{"formula": "α-ThSi2-type LaSi2", "sg": "I41/amd", "xc": "PBE", "average volume per atom [Å³ per atom]": 21.8}
{"formula": "HfTi3O8", "sg": "P-4m2", "xc": "PBEsol", "D_calc [g cm⁻³]": 6.258, "mean nearest-neighbour (NN) spacing [Å]": 1.934, "lattice constant a [Å]": 3.418, "cell length c [Å]": 10.22, "average Ti-site bond length (4 nearest neighbors) [Å]": 1.919}
{"formula": "Ag2CoSn", "sg": "P4/nmm", "xc": "PBEsol", "lattice constant a [Å]": 4.082, "cell length c [Å]": 7.668, "D_calc [g cm⁻³]": 10.22, "mean nearest-neighbour (NN) spacing [Å]": 2.687, "shortest Co–X distance (X in the first shell) [Å]": 2.572, "longest Co–X distance (X = first-shell neighbor) [Å]": 2.887}
{"formula": "AsK4PZn", "sg": "R3m", "xc": "revTPSS", "computed direct gap E_g,dir [eV]": 1.096}
{"formula": "alpha-sodium metavanadate", "case": "biaxial ε_∥ = +1%, (100) plane", "xc": "PBEsol", "computed direct gap E_g,dir [eV]": 3.232, "observed": "unstrained NaVO3 (C2/c): band gap = 3.1 eV (powder, 295 K, diffuse reflectance)"}
{"formula": "fluorite-type cobalt disilicide", "xc": "r2SCAN", "density of states within about 0.2 eV of the Fermi energy [states/eV per atom]": 0.321, "average v_F [10⁵ m/s]": 7.872, "melting point [K]": 1910, "observed": "melting point = 1326 °C, or 1599 K (CaF2 type)"}
{"formula": "Al3In3N8Sc2", "sg": "Cmm2", "xc": "PBE", "direction-averaged hole mass m_h (harmonic mean) [m_e]": 0.820, "Hill shear modulus [GPa]": 60.49, "aggregate Young's modulus Y (VRH) [GPa]": 159.8, "ν_H": 0.321, "polycrystalline longitudinal elastic wave velocity v_l [km/s]": 6.902}
{"formula": "MgAl", "sg": "P4/mmm", "xc": "PBEsol+SOC", "density of states within about 0.2 eV of the Fermi energy [states/eV per atom]": 0.404, "average v_F [10⁵ m/s]": 11.66}